Task: estimate the r2SCAN meta-GGA result for Na2FeGeS4 (I-4, tetragonal).
Answer: cell length a 6.292 Å and c lattice constant 9.255 Å

Task: estimate the HSE06 hybrid DFT result for the (010) surface of CuCdAlS3 (Cm) (5.7 Å film).
Answer: E_surf 0.49 J/m^2

Q: What does GGA-PBEsol give for Pt2Ni2Cu5Al (C2, monoclinic) (remark: without LO-TO splitting)?
A: The highest phonon wavenumber at q = 0 (without LO–TO splitting) is 319 cm-1.

Q: What does LDA+U give for a neutral missing F atom (site 2 of 3) in a sheet of MgV2O2F8 (26-atom simulation cell)?
A: The cell spin magnetic moment is 0.999 μB and the highest spin magnetic moment among all atomic sites is 0.578 μB.

Q: What does r2SCAN meta-GGA give for an In-on-Sn substitution in HfSn2PtS8 (C2/m, monoclinic) (1 out of 4)?
A: The calculated maximum bandgap in the neighbourhood of the Fermi energy is 0.902 eV and the calculated E_LUMO − E_HOMO is 0.000 eV.

Q: What does r2SCAN meta-GGA give for a neutral Pd vacancy (8-fold site) in Pd2Te3 (R-3) (40-atom cell)?
A: The average DOS within approximately ±0.4 eV of the Fermi level is 0.491 states/eV per atom.

Q: What does BLYP give for a neutral Te-on-Pb antisite in Pb2CdTe3 (Immm, orthorhombic) (30-atom simulation cell)?
A: The calculated E_LUMO − E_HOMO is 0.000 eV.

Q: What does r²SCAN+rVV10 give for Cr substituting for Mo in scheelite-type SrMoO4 (I41/a) (1 in 4)?
A: The calculated maximum bandgap in the neighbourhood of the Fermi energy is 3.081 eV and the calculated E_LUMO − E_HOMO is 3.081 eV.

Q: What does DFT-LDA give for Sc2As (P-62m, hexagonal)?
A: The volume is 18.8 A^3/atom.

Task: estimate the EAM (force field) result for Ta4W (I4/m).
Answer: volume 17.5 A^3/atom

Q: What does MS-B86bl give for the (10-10) surface of Sr2CdO3 (P-3m1) (12.3 Å film)?
A: The VBM depth below vacuum is 3.69 eV.

Task: estimate the mBEEF result for a neutral missing P atom (site 1 of 5) in B6P5As (Cm, monoclinic) (24-atom simulation cell, with respect to the elemental phases) (remark: doubtful: it includes the strain energy of another functional's geometry).
Answer: ΔEf 4.68 eV

Task: estimate the r²SCAN+D3(BJ) result for Rh3GeBi2 (Cmc21).
Answer: volume 18.7 A^3/atom

Task: estimate the HSEsol result for Ag4Zn(001) (C2/m, monoclinic) (9.0 Å thick) (remark: doubtful: it includes the strain energy of another functional's geometry).
Answer: E_surf 1.20 J/m^2

Task: estimate the MS-B86bl result for Ir substituting for Co in CoPtNi2Al4 (P4mm) (1 in 4) (remark: doubtful: it includes the strain energy of another functional's geometry).
Answer: substitution energy -0.61 eV

Q: What does LDA (VWN) give for MgSc3In(010) (Cmcm, orthorhombic) (10.3 Å thick) (remark: doubtful: it includes the strain energy of another functional's geometry)?
A: The E_surf is 1.52 J/m^2.

Q: What does r²SCAN+SOC give for Ga3Al2P2Sb3(11-20) (R3m, rhombohedral) (8.3 Å thick)?
A: The VBM depth below vacuum is 5.08 eV.

Task: estimate the HISS result for ScPd7Ga2(100) (I4/mmm, tetragonal) (4.0 Å thick) (remark: doubtful).
Answer: average DOS within approximately ±0.2 eV of the Fermi level 0.376 states/eV per atom

Task: estimate the HSE06 hybrid DFT result for a neutral W-on-Ta antisite in Ta3W4Mo (R3, rhombohedral) (32-atom simulation cell).
Answer: average DOS within approximately ±0.4 eV of the Fermi level 0.593 states/eV per atom

Task: estimate the r2SCAN meta-GGA result for a Ga-on-Si substitution (next to 5 Ni, 2 Pd and 2 Pt) in PtPd2Ni5Si4 (Pm, monoclinic) (1 out of 8).
Answer: average DOS within approximately ±0.4 eV of the Fermi level 0.276 states/eV per atom

Q: What does PET-OMAD-S (machine-learned potential) give for Zr2Pt2GaSb (I-42d)?
A: The arithmetic mean of the Voigt and Reuss shear moduli is 62.83 GPa, the Young's modulus (Voigt–Reuss–Hill average) is 164.3 GPa, the C11 is 211.0 GPa, the C12 is 110.3 GPa, the C13 is 108.5 GPa and the C33 is 207.2 GPa.

Task: estimate the WC result for an Ag-on-Mo substitution in MoP2 (Cmc21, orthorhombic) (doped with 25% silver).
Answer: average DOS within approximately ±0.4 eV of the Fermi level 0.332 states/eV per atom

Task: estimate the MACE-MPA-0 (machine-learned potential) result for the (110) surface of MnAl (Pm-3m) (10.3 Å film).
Answer: E_surf 1.73 J/m^2

Q: What does HSE06 hybrid DFT give for a neutral missing Pt atom in Pt2CuZn (P4/mmm, tetragonal) (32-atom simulation cell)?
A: The average DOS within approximately ±0.4 eV of the Fermi level is 0.295 states/eV per atom.

Task: estimate the DFT-LDA result for In5P3As2 (R-3m, rhombohedral).
Answer: calculated band gap 0.00 eV
In experiments on In5P3As2 (alloy, F-43m), the band gap is 0.93 eV (film, 4 K, photoluminescence).

Q: What does GGA-PBEsol give for Ir4As4Te3Se (R3, rhombohedral)?
A: The photon energy at which the absorption coefficient reaches 10 μm⁻¹ is 1.712 eV, the reflectivity R(λ = 589 nm) is 51.71 %, the index of refraction at 589 nm is 5.732, the optical constant k at λ = 589 nm is 1.468, the index of refraction at 193 nm is 1.440 and the optical constant k at λ = 193 nm is 2.584.

Task: estimate the r²SCAN+SOC result for a P-on-As substitution in scheelite-type LaAsO4 (1 out of 10) (remark: doubtful: it includes the strain energy of another functional's geometry).
Answer: substitution energy -3.71 eV

Task: estimate the GGA-PBEsol result for La substituting for Y in YCu3Al2 (Cmcm) (1 in 4).
Answer: substitution energy -0.10 eV

Task: estimate the DFT-LDA result for Pd3Te4 (Fd-3m, cubic).
Answer: formation energy from the elements -0.33 eV atom⁻¹

Q: What does GGA-PBEsol give for a W-on-Pb substitution in rocksalt PbTe (1 out of 16) (remark: doubtful: the moment doesn't fit the electron count, so bands are partly filled on this k-mesh)?
A: The calculated maximum bandgap in the neighbourhood of the Fermi energy is 0.340 eV and the calculated E_LUMO − E_HOMO is 0.000 eV.
As measured, undoped PbTe (rock salt, Fm-3m) has a band gap of 0.19 eV (4 K, earlier experiment).

Task: estimate the AM05 result for the (10-10) surface of ZrNi3Zn2 (P-3m1) (3.6 Å film).
Answer: vacuum work function 2.86 eV

Q: What does r2SCAN meta-GGA give for Ir8Al (I4/mmm)?
A: The formation energy from the elements is -0.13 eV atom⁻¹.